* monoclinic La4GeAsS2 in #10, neutral vacant lanthanum site (Va_La) (next to 1 As, 2 Ge and 3 S), 32-atom cell, μi = μi(pure element): r²SCAN formation energy 4.69 eV
* monoclinic ZnTiSiO5 in #9, bismuth atom occupying a silicon lattice site (Bi_Si), 1-in-4 replacement: HSE06 computed widest gap near the Fermi level 1.961 eV, computed gap between filled and empty levels 1.357 eV, net spin moment of the cell 1 μB, largest spin moment on one atom 0.214 μB
* tetragonal MgZr2Rh in #99, (110) face, 6.8 Å thick: PBEsol surface energy 1.70 J/m²
* tetragonal Ca4Ir in #141, (001) face, 6.1 Å thick: vdW-DF (remark: doubtful: it includes the strain energy of another functional's geometry) surface energy 0.70 J/m²
* Cu2CdSiSe4 in Pmn21, Bi substituting for Si, 1 in 4: r²SCAN substitution energy 1.63 eV
* monoclinic BiSb3Te3 in #12, selenium atom occupying a tellurium lattice site (Se_Te) (next to 3 Sb), 1-in-18 replacement: r²SCAN+D3(BJ) substitution energy -0.13 eV
* trigonal Nb4W3Mo2 in #164, (10-10) face, 11.7 Å thick: PBEsol (remark: doubtful) density of states within about 0.2 eV of the Fermi level 0.777 states/eV per atom
* Ti2Pt2Pd in P4/mbm, (100) surface, 14.6 Å film: LDA work function 4.79 eV
* tetragonal HfTi2Si2 in #127, neutral vacant titanium site (Va_Ti), periodic cell with 30 atoms: r²SCAN density of states within about 0.4 eV of the Fermi level 0.686 states/eV per atom
* hexagonal YNi6Ge6 in #191, (10-11) face, 3.8 Å thick: r²SCAN+rVV10 (remark: doubtful: it includes the strain energy of another functional's geometry) surface energy 1.57 J/m²
* orthorhombic SrSc2O4 in #63, neutral vacant oxygen site (Va_O) (next to 4 Sc), periodic cell with 42 atoms: r²SCAN+D3(BJ) computed widest gap near the Fermi level 2.352 eV, computed gap between filled and empty levels 0.603 eV
* FeCo4Pt, thin (10-10)-oriented layer, film thickness ~10 Å: PBEsol lattice constant a 3.986 Å, lattice constant b 5.025 Å, mean distance to the nearest neighbour 2.325 Å, height between the outermost atoms 8.985 Å
* CoPt2Cu4 in Immm: PBEsol density of states within about 0.2 eV of the Fermi level 0.866 states/eV per atom, spin polarisation near the Fermi level -61.01 %, shear modulus (Hill average) 68.49 GPa, Young's modulus (Hill average) 185.0 GPa, largest spin moment on one atom 1.761 μB, Poisson's ratio (Hill average) 0.350
* BaY2Ag3 in P4/mmm, (110) surface, 7.9 Å film: HSE06 computed band gap 0.00 eV
* rhombohedral Ti2VMo2 in #166, (0001) face, 18.0 Å thick: r²SCAN+SOC density of states within about 0.2 eV of the Fermi level 1.182 states/eV per atom
* cubic ZrPtPd4 in #216: SevenNet-l3i5 (machine-learned potential) bulk modulus 183 GPa
* trigonal Ta2TiC3 in #164, chlorine atom occupying a carbon lattice site (Cl_C) (site 4 of 4), 1-in-24 replacement: HSE06 substitution energy 3.39 eV
* orthorhombic LuAlSi in #63: r²SCAN+SOC (remark: doubtful: it includes the strain energy of another functional's geometry) formation energy -0.64 eV per atom
* CrTaC2 in P4/mmm, (110) surface, 6.5 Å film: r²SCAN computed band gap 0.00 eV
* pyrite-type PdN2, calcium atom occupying a palladium lattice site (Ca_Pd), 1-in-8 replacement: r²SCAN-L (remark: doubtful) substitution energy -2.95 eV
* trigonal KCrS2O8 in #147, selenium atom occupying a sulfur lattice site (Se_S), 1-in-6 replacement: HISS computed widest gap near the Fermi level 6.169 eV, computed gap between filled and empty levels 6.169 eV, net spin moment of the cell 9 μB, largest spin moment on one atom 2.609 μB
* rhombohedral CaMgP2Se6 in #146, free-standing 2D crystal, 3-layer stack: HSE06+D3 computed band gap 3.16 eV
* AlB2-type NbB2 in #191: r²SCAN+D3(BJ) density of states within about 0.4 eV of the Fermi level 0.323 states/eV per atom
* Mg9In4 in I4/m, neutral Mg vacancy (site 1 of 3), 39-atom cell: r²SCAN mean outward shift of the defect site's first shell of neighbours -0.041 Å, largest shift of a host atom 0.069 Å
* orthorhombic ordered In0.2Ga0.8P0.6As0.4 in #44: PBEsol volume 22.1 Å³ per atom
* orthorhombic ScPtGe in #62: r²SCAN lattice constant a 6.633 Å, lattice constant b 4.220 Å, lattice constant c 7.441 Å [measured: a = 6.585, b = 4.215, c = 7.414 Å (X-ray diffraction, on the paper's own axes)]
* orthorhombic Cu2CdSiS2Te2 in #42, (110) face, 14.4 Å thick: PBEsol surface energy 0.45 J/m²
* monoclinic AlGa2S3 in #8: TASK mean electron effective mass 0.78 electron masses
* CaTiF5 in C2/c, Cl substituting for F (site 1 of 3), 1 in 20: r²SCAN net spin moment of the cell 4 μB, largest spin moment on one atom 0.753 μB
* monoclinic Fe2Hf3Si4 in #12: MACE-MPA-0 (machine-learned potential) volume 14.9 Å³ per atom
* Zr3Ir in I-42m, (100) surface, 13.3 Å film: HSE06 work function 3.37 eV
* monoclinic ordered Sr0.5Ca0.5N2 in #5, europium atom occupying a strontium lattice site (Eu_Sr), 1-in-4 replacement: PET-OMat-S (machine-learned potential) substitution energy -0.45 eV